[optPBE-vdW] La4CuIn3 (#123): N(E) within ~0.2 eV of EF = 0.950 states/eV per atom
[MS2] Nb6Cr2Sn (#44), -3% biaxial strain in the (001) plane: N(E) within ~0.2 eV of EF = 0.998 states/eV per atom
[r²SCAN] Sc4ZrAg (#123), +2.4% biaxial strain in the (001) plane: N(E) within ~0.2 eV of EF = 1.397 states/eV per atom, strain energy = 5.788 meV atom⁻¹, average of the two in-plane principal stresses (tension taken as positive) = 1.674 GPa
[BEEF-vdW] MgLa2FeS6 (#148): N(E) within ~0.2 eV of EF = 0.617 states/eV per atom, spin polarisation near the Fermi level = -77.11 %, largest atomic spin magnetic moment = 1.552 Bohr magnetons
[PBEsol] HfSn2 (Cmcm) (remark: doubtful): N(E) within ~0.2 eV of EF = 0.369 states/eV per atom
[BEEF-vdW] InB3NP3 (#6), on the lattice of GaB3NP3: N(E) within ~0.2 eV of EF = 0.160 states/eV per atom
[HSE03] Y2W (#139), at 2 GPa: N(E) within ~0.2 eV of EF = 1.340 states/eV per atom, avg. Fermi velocity vF = 3.541 10⁵ m/s
[PBEsol] Ta4Ga3Al (#25): N(E) within ~0.2 eV of EF = 0.237 states/eV per atom
[LDA (VWN)] cubic CsFeO2 (remark: not the ground state): N(E) within ~0.2 eV of EF = 0.921 states/eV per atom, spin polarisation near the Fermi level = -4.35 %, largest atomic spin magnetic moment = 2.956 Bohr magnetons; vs measured: CsFeO2 (Pbca): ordered moment = 3.9 μB (for Fe, neutron powder diffraction)
[OFR2] MnP-type iridium monosilicide, +3% uniaxial strain along [010]: N(E) within ~0.2 eV of EF = 0.502 states/eV per atom, strain energy = 3.508 meV atom⁻¹, longitudinal stress in uniaxial tension (+) or compression (−) = 1.966 GPa
[vdW-DF3-opt1] Nb3Si2 (#127), at 15 GPa (remark: doubtful: the average over energy may be far from the value at the Fermi level itself, and can even change the other way): N(E) within ~0.2 eV of EF = 0.679 states/eV per atom
[r²SCAN] CaNi3Si2 (#191), +2% biaxial strain in the (10-10) plane: N(E) within ~0.2 eV of EF = 0.606 states/eV per atom, strain energy = 9.099 meV atom⁻¹, average of the two in-plane principal stresses (tension taken as positive) = 5.222 GPa
[LDA] TiCu2Al (#194), +1.5% biaxial strain in the (0001) plane: N(E) within ~0.2 eV of EF = 0.444 states/eV per atom
[HSE06+D3(BJ)] Ta2MoS4Te2 (#156): N(E) within ~0.2 eV of EF = 0.503 states/eV per atom
[rSCAN] Sr2Zn4GeSi3 (P-4m2), +1% biaxial strain in the (001) plane: N(E) within ~0.2 eV of EF = 0.201 states/eV per atom
[OFR2] cadmium selenide (#225), -1.5% uniaxial strain along [001]: N(E) within ~0.2 eV of EF = 0.250 states/eV per atom, avg. Fermi velocity vF = 3.583 10⁵ m/s, strain energy = 1.958 meV atom⁻¹, longitudinal stress in uniaxial tension (+) or compression (−) = -1.717 GPa
[LDA+U] zirconium monophosphide (#194), on the lattice of NpP: N(E) within ~0.2 eV of EF = 0.570 states/eV per atom, avg. Fermi velocity vF = 4.223 10⁵ m/s
[AM05] Cr2WCo5 (#65): N(E) within ~0.2 eV of EF = 1.245 states/eV per atom, largest atomic spin magnetic moment = 0.001 Bohr magnetons
[PBEsol] HfTiCSi (#160): N(E) within ~0.2 eV of EF = 0.397 states/eV per atom, avg. Fermi velocity vF = 4.801 10⁵ m/s
[TASK] Mn3P4 (#71): N(E) within ~0.2 eV of EF = 0.531 states/eV per atom, spin polarisation near the Fermi level = -27.39 %, largest atomic spin magnetic moment = 4.125 Bohr magnetons
[HSE06] NbPd2 (#71), at 3 GPa: N(E) within ~0.2 eV of EF = 0.477 states/eV per atom, avg. Fermi velocity vF = 6.870 10⁵ m/s
[MS-PBEl] Zr2GePTe2 (P-4m2), on the lattice of Zr2GeAsTe2: N(E) within ~0.2 eV of EF = 0.307 states/eV per atom
[r2SCAN+rVV10] γ-TiAl (P4/mmm), +1.5% uniaxial strain along [110]: N(E) within ~0.2 eV of EF = 0.811 states/eV per atom, avg. Fermi velocity vF = 4.027 10⁵ m/s, strain energy = 1.553 meV atom⁻¹, longitudinal stress in uniaxial tension (+) or compression (−) = 2.203 GPa
[LDA] Ni5Ag4 (I4/mmm), on the lattice of Pd5Ag4: N(E) within ~0.2 eV of EF = 1.457 states/eV per atom, spin polarisation near the Fermi level = -72.41 %, largest atomic spin magnetic moment = 0.572 Bohr magnetons
[rVV10] SiSe (Cm), on the lattice of SiTe: N(E) within ~0.2 eV of EF = 0.063 states/eV per atom
[SOGGA] MnFe2MgN (#123), +2% biaxial strain in the (001) plane: N(E) within ~0.2 eV of EF = 0.807 states/eV per atom, spin polarisation near the Fermi level = -39.62 %, largest atomic spin magnetic moment = 1.639 Bohr magnetons, magnetocrystalline anisotropy K per atom (K > 0 for an easy axis) = -0.021 meV atom⁻¹, uniaxial magnetocrystalline anisotropy constant Ku (positive for easy axis) = -0.309 MJ/m³, M_orb for the most magnetic atomic species = 0.033 Bohr magnetons
[LDA] Ba2ScMoO6 (#12), on the lattice of Ca2ScMoO6: N(E) within ~0.2 eV of EF = 0.240 states/eV per atom
[r²SCAN] Pd3Co2In2 (#12), -3% biaxial strain in the (100) plane: N(E) within ~0.2 eV of EF = 0.573 states/eV per atom, spin polarisation near the Fermi level = -37.84 %, largest atomic spin magnetic moment = 1.794 Bohr magnetons
[MS2] lead cobalt tungstate (#12): N(E) within ~0.2 eV of EF = 0.338 states/eV per atom, spin polarisation near the Fermi level = -100 %, largest atomic spin magnetic moment = 2.689 Bohr magnetons
[SOGGA11] Cu4ReTe3Se (#8): N(E) within ~0.2 eV of EF = 0.821 states/eV per atom
[LDA] L12 PtCu3, -2% biaxial strain in the (110) plane: N(E) within ~0.2 eV of EF = 0.443 states/eV per atom
[r²SCAN] Fe2Co5Ni (#139): N(E) within ~0.2 eV of EF = 0.571 states/eV per atom, spin polarisation near the Fermi level = -58.38 %, modulus of rigidity (Hill average) = 83.41 GPa, aggregate Young's modulus Y (VRH) = 220.2 GPa, elastic stiffness constant C11 = 356.1 GPa, elastic stiffness constant C12 = 89.49 GPa